Task: estimate the r2SCAN result for 2H-CuO$_2$Y in P6$_3$/mmc, no. 194 (+1% biaxial strain parallel to (0001), zero out-of-plane strain).
Answer: average nearest-neighbor distance 1.935 Å, minimum first-shell distance around O 1.814 Å and maximum distance from O to its first-shell neighbors 1.814 Å

When AlTa (phase not stated) is measured, the resistivity is 27 μΩ cm.
Q: What does PBEsol give for AlTa in P4/nmm, no. 129?
A: The 300 K lattice-scattering resistivity in the basal plane is 20.47 μΩ cm, the c-axis electron-phonon resistivity at 300 K is 28.80 μΩ cm, the electron-phonon coupling strength λ is 0.526 and the electronic mean free path ℓ at 300 K is 4.944 nm.

Q: What does MACE-MPA-0 (machine-learned potential) give for GePd$_5$Sb in P4/mmm, no. 123 (remark: without LO-TO splitting)?
A: The top zone-centre optical mode is 224 1/cm.

Q: What does PET-OMAD-S (machine-learned potential) give for K$_2$MgTe$_4$Ti in I$\bar{4}$2m, no. 121?
A: The E$_{form}$ is -0.84 eV per atom.

Q: What does HSE06 give for As$_2$Ga$_3$N in Imm2, no. 44?
A: The average volume per atom is 18.4 Å3/atom.

Q: What does PBEsol give for AsGaIn$_2$Sb$_2$ in P3m1, no. 156 (+1.5% (0001) biaxial strain)?
A: The strain energy is 4.093 meV atom⁻¹ and the avg. in-plane stress (+ = tension) is 1.424 GPa.

Q: What does r2SCAN give for BaITe in Immm, no. 71?
A: The frequency of the lowest Γ-point optical mode (negative values denote imaginary frequencies) is 32.44 1/cm, the directionally averaged lattice thermal conductivity κ$_L$ at 300 K is 1.004 W/m·K and the κ$_l$,avg (300 K, no isotope scattering) is 1.006 W/m·K.

Task: estimate the MS2 result for AsAuSr in P$\bar{6}$m2, no. 187.
Answer: average volume per atom 24.8 Å3/atom

Q: What does PBEsol+U give for InLuO$_8$V$_2$ in I$\bar{4}$, no. 82?
A: The average volume per atom is 11.2 Å3/atom.

Task: estimate the rVV10 result for BrCl$_2$La in R$\bar{3}$m, no. 166.
Answer: calculated smallest direct gap 2.635 eV

Experimentally, As4ClKO6 (P6/mmm) has a = 5.252, c = 8.88 Å (X-ray diffraction).
Task: estimate the HSE06 result for lucabindiite (As$_4$ClKO$_6$).
Answer: unit-cell parameter a 5.260 Å, c 9.160 Å, ρ$_{calc}$ 3.558 g cm⁻³ and average nearest-neighbor distance 2.061 Å

Q: What does PET-OMat-S (machine-learned potential) give for zinc-blende beryllium monosulfide (-3% (001) biaxial strain)?
A: The strain energy is 14.80 meV atom⁻¹ and the avg. in-plane stress (+ = tension) is -5.656 GPa.

Task: estimate the LDA result for ε-indium(II) selenide in P$\bar{6}$m2, no. 187 (uniaxially strained by +1.5% along [11$\bar{2}$0]).
Answer: frequency of the lowest Γ-point optical mode (negative values denote imaginary frequencies) 17.99 1/cm

Task: estimate the PET-OMat-S (machine-learned potential) result for Sc2SiSe in P4/mmm.
Answer: E$_{form}$ -1.15 eV per atom

Task: estimate the r2SCAN result for SnHgAg₂Te₄ in I-42m.
Answer: frequency of the lowest Γ-point optical mode (negative values denote imaginary frequencies) 21.99 1/cm

As measured, ZnSiO3 (C2/c) has a volume of 11.05 Å³/atom (diffraction).
Q: What does r2SCAN give for ZnSiO3 in Ibam?
A: The average volume per atom is 13.9 Å3/atom.

Task: estimate the r2SCAN result for NiV$_4$ in C2/m, no. 12 (-1.5% (001) biaxial strain).
Answer: frequency of the lowest Γ-point optical mode (negative values denote imaginary frequencies) 138.4 1/cm

Task: estimate the vdW-DF-C09 result for C$_6$TiV$_2$W$_3$ in P3m1, no. 156.
Answer: electronic density of states near the Fermi level (within about 0.4 eV) 0.486 states/eV per atom

Q: What does r2SCAN give for GeO$_8$SiZr$_2$ in I$\bar{4}$m2, no. 119 (+1% (110) biaxial strain)?
A: The average volume per atom is 11.5 Å3/atom.

Q: What does r2SCAN give for CuPRu in F$\bar{4}$3m, no. 216?
A: The c$_{44}$ is 66.35 GPa, the Poisson's ratio from the Hill-averaged bulk and shear moduli is 0.351, the longitudinal acoustic velocity (polycrystalline average) is 6.028 km/s, the transverse acoustic velocity v$_T$ in polycrystalline form is 2.887 km/s and the Debye temperature (elastic) is 406.8 K.

Task: estimate the HSE12s result for C2SiGe3 in Cm.
Answer: calculated bandgap energy 0.00 eV

Task: estimate the PBEsol result for Sr2CuAgP2 in P-6m2.
Answer: c$_{44}$ 39.02 GPa, Poisson's ratio from the Hill-averaged bulk and shear moduli 0.241, longitudinal acoustic velocity (polycrystalline average) 4.856 km/s, transverse acoustic velocity v$_T$ in polycrystalline form 2.835 km/s and Debye temperature (elastic) 337.3 K

Task: estimate the HSE06 result for Pt$_2$Ta in Immm, no. 71 (remark: without LO-TO splitting).
Answer: top zone-centre optical mode 175 1/cm

Task: estimate the BLYP result for HfO$_6$Zr$_2$ in Cm, no. 8 (remark: doubtful: it includes the strain energy of another functional's geometry).
Answer: E$_{form}$ -3.59 eV per atom

Task: estimate the PBEsol result for CdCsI$_6$Sc in P312, no. 149.
Answer: E$_{form}$ -1.29 eV per atom

Q: What does WC give for Nb11Cu in Immm?
A: The calculated bandgap energy is 0.00 eV.

Q: What does HISS give for AgCdNaSiTe$_4$ in I$\bar{4}$, no. 82 (in the unit cell of NaAgZnSiTe$_4$)?
A: The calculated smallest direct gap is 2.600 eV.

Task: estimate the r2SCAN result for Pb5Sn2S5Se2 in R3m (remark: doubtful: the gap is so narrow that the bands may be inverted).
Answer: harmonic mean of the directional hole effective masses 0.116 mₑ

Q: What does r2SCAN give for CuPt$_2$W in P4/mmm, no. 123?
A: The electronic density of states near the Fermi level (within about 0.2 eV) is 0.439 states/eV per atom, the mean magnitude of the group velocity on the Fermi surface is 5.734 10⁵ m/s, the ħω_p (directional average) is 5.940 eV, the intraband plasma energy for polarisation parallel to the basal plane is 6.117 eV, the bare c-axis plasma frequency ω$_p$,c is 5.571 eV and the direction-averaged ρλ is 10.32 10⁻¹⁶ Ω m².

Q: What does r²SCAN+D3(BJ) give for PtS$_4$Se$_2$Ti$_2$ in P3m1, no. 156?
A: The average volume per atom is 20.1 Å3/atom.

Q: What does GAM give for InGaScP3 in P63mc?
A: The calculated smallest direct gap is 1.316 eV.

Task: estimate the r2SCAN result for Cd$_3$MgTe$_4$ in P3m1, no. 156.
Answer: frequency of the lowest Γ-point optical mode (negative values denote imaginary frequencies) 24.40 1/cm